Q: What does r²SCAN+rVV10 give for AsP2Ru3Ti3 [P3]?
A: The magnetic moment is 0.00 μ_B/atom.

Task: estimate the r²SCAN+rVV10 result for trigonal Bi2Ge2Te5.
Answer: volume per atom 31.1 Å³ per atom

Q: What does DFT-r2SCAN give for CoFe2S4 [Imma]?
A: The rigidity modulus is 39 GPa and the E is 101 GPa.

Task: estimate the r²SCAN, for the best-conducting or the mean polarisation result for LaO4Sr3 [I4/mmm].
Answer: lowest plasmon energy ħω_p (highest-conductivity or averaged polarization) 1.87 eV

In experiments on Cl2Zn (phase not stated), the density is 2.91 g/cm³ (specific gravity) and the cohesive energy is 2.67 eV per atom.
Q: What does r²SCAN+rVV10 give for Cl2Zn [Ibam]?
A: The mass per unit volume is 3.00 g cm⁻³, the decomposition energy (negative if stable) is 45 meV per atom and the cohesive energy of the solid is 2.81 eV/atom.

Q: What does DFT-HSE06 give for Ca2O8Sn3 [C2/m]?
A: The lattice contribution to the a-axis thermal conductivity at 300 K (HSE06 + BTE) is 7.87 W m⁻¹ K⁻¹, the bb component of the lattice thermal conductivity tensor at 300 K (BTE with HSE06 force constants) is 11.17 W m⁻¹ K⁻¹, the lattice part of the thermal conductivity parallel to c at 300 K (Boltzmann transport theory, HSE06 hybrid DFT) is 12.60 W m⁻¹ K⁻¹, the HSE06 BTE mean free path Λ50 at 50% thermal conductivity accumulation at 300 K is 65.2 nm, the κL,avg (300 K, isotopically pure, BTE, HSE06) is 10.42 W m⁻¹ K⁻¹ and the four-phonon scattering fraction for heat-carrying phonons at 300 K (BTE, HSE06) is 3.1 %.

Task: estimate the a photodiode's simulation (drift-diffusion, with HSE06's gap and AMSET on r²SCAN's bands) result for orange HgI2 [P4_2/nmc].
Answer: photodiode 3 dB bandwidth 1.92 GHz, bandwidth-efficiency product (BEP) 1.92 GHz, photodiode saturation current density 88.5 A/cm² and photodiode quantum efficiency (QE) at 355 nm 100 %

Task: estimate the DFT-r2SCAN result for the (010) surface plane of Ir2Mo [Pmmn].
Answer: vacuum work function 4.83 eV

Q: What does DFT-r2SCAN give for BaI2O6 [Pa-3]?
A: The bulk modulus K is 7 GPa.

As measured, FeO3Sm (Pnma) has a volume of 11.64 Å³/atom (296 K, diffraction).
Q: What does r²SCAN+U give for FeO3Sm [R3c]?
A: The volume per atom is 11.7 Å³ per atom.

Experimentally, GaSb (F-43m) has a band gap of 0.73 eV (298 K).
Task: estimate the DFT-HSE06 result for zinc-blende GaSb [F-43m].
Answer: calculated band gap 0.75 eV

Q: What does r²SCANh give for LaBiAl2O6 [R3]?
A: The magnetic moment is 0.00 μ_B/atom.

Q: What does Boltzmann equation in PET-MAD, on a structure that the potential relaxed and DFT didn't give for Ge3LaO13PbY3 [P6_3] (temperature: 300)?
A: The coherence (tunnelling) conductivity normalised to total κL at 300 K (BTE, MLIP force constants) is 50.58 %, the proportion of heat-carrying phonon scattering due to 4-phonon interactions at 300 K (Peierls-Boltzmann equation, machine-learning force field) is 7.9 %, the Λ50 at 300 K (phonon BTE, MLIP) is 3.8 nm, the MLIP lattice thermal conductivity in the a direction at 300 K from the phonon BTE is 0.87 W m⁻¹ K⁻¹, the κL along b at 300 K (BTE, MLIP) is 0.87 W m⁻¹ K⁻¹ and the c-axis phonon thermal conductivity κph at T = 300 K (Boltzmann transport equation, MLFF) is 1.58 W m⁻¹ K⁻¹.

Q: What does DFT-r2SCAN give for Be2GeSiP4 [Pc] (temperature: 300)?
A: The highest principal lattice thermal conductivity (LTC) at 300 K from an r2SCAN phonon BTE calculation is 65.75 W m⁻¹ K⁻¹, the isotopically pure average lattice thermal conductivity at 300 K (r2SCAN, BTE) is 70.90 W m⁻¹ K⁻¹, the Γ_4ph/Γ_total of heat-carrying phonons at 300 K (r2SCAN, BTE) is 4.3 %, the phonon MFP at 50% of cumulative κL at 300 K from the Boltzmann transport equation with r2SCAN is 572.6 nm, the κph,a (300 K, r2SCAN BTE) is 59.39 W m⁻¹ K⁻¹ and the b-axis κl at T = 300 K obtained by solving the BTE with the r²SCAN functional is 63.68 W m⁻¹ K⁻¹.

Task: estimate the DFT-r2SCAN result for BaMnNd2S4Se [I4/mcm].
Answer: rigidity modulus 32 GPa and E 81 GPa

Task: estimate the HSE06 with spin-orbit coupling where it matters, at 300 K result for CdInPS [R3m].
Answer: n-type DOS effective mass md* at the HSE06 level 0.12 mₑ